{"compound": "tetragonal ErLuV2O8", "space_group": "I-4, no. 82", "method": "PET-OMat-S (machine-learned potential)", "remark": "without LO-TO splitting", "highest zone-center phonon [cm-1]": 803}
{"compound": "monoclinic Sn3Se2Te", "space_group": "P21/m, no. 11", "method": "PBEsol", "remark": "without LO-TO splitting", "highest zone-center phonon [cm-1]": 149}
{"compound": "cubic CsRbV2N4", "space_group": "F-43m, no. 216", "method": "r²SCAN", "remark": "without LO-TO splitting", "highest zone-center phonon [cm-1]": 1061}
{"compound": "Pd7Li", "space_group": "Fm-3m", "system": "on the lattice of Pd7Ni", "method": "HSE06", "remark": "without LO-TO splitting", "highest zone-center phonon [cm-1]": 317}
{"compound": "triclinic SnPb2O4", "space_group": "P1, no. 1", "method": "r²SCAN+rVV10", "remark": "without LO-TO splitting", "highest zone-center phonon [cm-1]": 681}
{"compound": "tetragonal SrGaAlSe4", "space_group": "P4/nbm, no. 125", "method": "PET-OMat-S (machine-learned potential)", "remark": "without LO-TO splitting", "highest zone-center phonon [cm-1]": 384}
{"compound": "tetragonal FeIr2Rh", "space_group": "I-4m2, no. 119", "system": "pressure: 6 GPa", "method": "PET-OMat-S (machine-learned potential)", "remark": "without LO-TO splitting", "highest zone-center phonon [cm-1]": 231}
{"compound": "Cu2CdSnTe4", "space_group": "I-42m", "system": "+0.75% uniaxial strain along [100]", "method": "r²SCAN", "remark": "without LO-TO splitting", "highest zone-center phonon [cm-1]": 186, "observed": "unstrained Cu2CdSnTe4 (I-42m): highest zone-centre phonon 196 cm⁻¹ (powder, Raman)"}
{"compound": "rhombohedral Be3MgSeTe3", "space_group": "R3m, no. 160", "system": "ε_[0001] = -1.6%, uniaxial", "method": "GFN1-xTB (tight binding)", "remark": "without LO-TO splitting", "highest zone-center phonon [cm-1]": 662}
{"compound": "tetragonal Li2TlAlSe4", "space_group": "I-4, no. 82", "method": "vdW-DF-C09", "remark": "without LO-TO splitting", "highest zone-center phonon [cm-1]": 406}
{"compound": "MnP-type NiSi", "space_group": "Pnma", "system": "+2% uniaxial strain along [100], other dimensions held", "method": "r²SCAN", "remark": "without LO-TO splitting", "highest zone-center phonon [cm-1]": 404, "observed": "NiSi (Pnma): highest zone-centre phonon 398 cm⁻¹ (film, Raman scattering at room temperature)"}
{"compound": "α-Ti", "space_group": "P63/mmc", "system": "+3% shear strain between [11-20] and [1-100]", "method": "HSE06", "remark": "without LO-TO splitting", "highest zone-center phonon [cm-1]": 183}
{"compound": "orthorhombic RbAgH2I4", "space_group": "I222, no. 23", "method": "r²SCAN", "remark": "without LO-TO splitting", "highest zone-center phonon [cm-1]": 702}
{"compound": "Pt2Mo-type MoNi2", "space_group": "Immm", "system": "-4.5% biaxial strain in the (001) plane, other dimensions held", "method": "HSE06", "remark": "without LO-TO splitting", "highest zone-center phonon [cm-1]": 323}
{"compound": "Rb2CsKAg4Se4", "space_group": "C2/m", "method": "r²SCAN", "remark": "without LO-TO splitting", "highest zone-center phonon [cm-1]": 172}
{"compound": "tetragonal Ni3Sn", "space_group": "I4/mmm, no. 139", "system": "biaxially strained by -3% in the (110) plane, cell otherwise fixed", "method": "r²SCAN", "remark": "without LO-TO splitting", "highest zone-center phonon [cm-1]": 297}
{"compound": "tetragonal NbMoCu", "space_group": "P4/nmm, no. 129", "method": "PBEsol", "remark": "without LO-TO splitting", "highest zone-center phonon [cm-1]": 253}
{"compound": "rhombohedral cobalt hexafluorozirconate", "space_group": "R-3, no. 148", "method": "r²SCAN", "remark": "without LO-TO splitting", "highest zone-center phonon [cm-1]": 657}
{"compound": "tetragonal LaTi2Si2N", "space_group": "I4/mmm, no. 139", "method": "HSE06", "remark": "without LO-TO splitting", "highest zone-center phonon [cm-1]": 993}
{"compound": "ZnTiF6", "space_group": "Fm-3m", "system": "+1.5% biaxial strain in the (001) plane", "method": "PBEsol", "remark": "without LO-TO splitting", "highest zone-center phonon [cm-1]": 649}
{"compound": "wurtzite cadmium telluride", "system": "+1% [0001] uniaxial strain, lateral dimensions fixed", "method": "HSE06", "remark": "without LO-TO splitting", "highest zone-center phonon [cm-1]": 137, "observed": "unstrained CdTe (F-43m): highest zone-centre phonon 141 cm⁻¹ (Raman scattering)"}
{"compound": "GaGe2P", "space_group": "I-42d", "method": "PBEsol", "remark": "without LO-TO splitting", "highest zone-center phonon [cm-1]": 360}
{"compound": "hexagonal WPt5", "space_group": "P-62m, no. 189", "system": "ε_[1-100] = +1%, uniaxial", "method": "EAM (force field)", "remark": "without LO-TO splitting", "highest zone-center phonon [cm-1]": 148}
{"compound": "cubic HfFeIrAl", "space_group": "F-43m, no. 216", "method": "HSE06", "remark": "without LO-TO splitting", "highest zone-center phonon [cm-1]": 297}
{"compound": "Zn3Cd2HgTe6", "space_group": "P3m1", "method": "r²SCAN", "remark": "without LO-TO splitting", "highest zone-center phonon [cm-1]": 191}
{"compound": "orthorhombic cobalt phosphosulfide", "space_group": "Pmn21, no. 31", "method": "PBEsol", "remark": "without LO-TO splitting", "highest zone-center phonon [cm-1]": 463}
{"compound": "cubic W2MnRu", "space_group": "Fm-3m, no. 225", "method": "PBEsol", "remark": "without LO-TO splitting", "highest zone-center phonon [cm-1]": 137}
{"compound": "rhombohedral Zn2InAl3O8", "space_group": "R-3m, no. 166", "method": "r²SCAN", "remark": "without LO-TO splitting", "highest zone-center phonon [cm-1]": 716}
{"compound": "tetragonal tristrontium aluminate", "space_group": "I4/mmm, no. 139", "system": "-0.8% (001) biaxial strain", "method": "r²SCAN", "remark": "without LO-TO splitting", "highest zone-center phonon [cm-1]": 734}
{"compound": "trigonal PbZrP2O8", "space_group": "P-3m1, no. 164", "system": "using the BaZrP2O8 cell parameters", "method": "LDA", "remark": "without LO-TO splitting", "highest zone-center phonon [cm-1]": 1175}
{"compound": "hexagonal ordered Ba0.5Sr0.5Cu2", "space_group": "P6/mmm, no. 191", "method": "PBEsol", "remark": "without LO-TO splitting", "highest zone-center phonon [cm-1]": 183}
{"compound": "tetragonal NbNi", "space_group": "P4/nmm, no. 129", "method": "HSE06", "remark": "without LO-TO splitting", "highest zone-center phonon [cm-1]": 258}